Simulation summary

With hybrid DFT (HSE06), we obtain for brownmillerite-type In2Sr2O5 ((100) plane strained biaxially by +2.4%, remaining dimensions unchanged) a calculated band gap of 2.24 eV. With DFT (r2SCAN), we obtain for GaRbF3 (P-1, No. 2) a lattice constant a of 4.590 Å, a lattice constant b of 6.678 Å, a lattice constant c of 6.709 Å, a density of 3.736 g/cm³, a mean distance to the nearest neighbour of 2.025 Å and a mean distance from Rb to its 8 nearest neighbours of 2.911 Å. Calculations on AlZnMg4 (I422, No. 97) with BEEF-vdW yield a formation energy of -0.02 eV/atom. With DFT (PBEsol), we obtain for RhBa (P6_3/mmc, No. 194) a lowest optical phonon at the zone centre (negative if imaginary) of 39.21 cm⁻¹. In experiments on unstrained SnCu2S3 (Cc), the volume is 20.11 Å³/atom (diffraction). With N12, we obtain for mohite (SnCu2S3) (+1% uniaxial strain parallel to [001]) a volume of 19.7 Å³/atom. Calculations on VLiO3 (Cm, No. 8) with DFT (PBEsol) yield a volume of 15.3 Å³/atom. Calculations on Sc2SbS (P-6m2, No. 187) with DFT (PBEsol) yield a resistivity at 300 K of 34.0 μΩ cm. With SevenNet-0 (machine-learned potential), we obtain for Pt8Co (I4/mmm, No. 139) (biaxially strained by +0.75% in the (001) plane) a lowest optical phonon at the zone centre (negative if imaginary) of 43.72 cm⁻¹.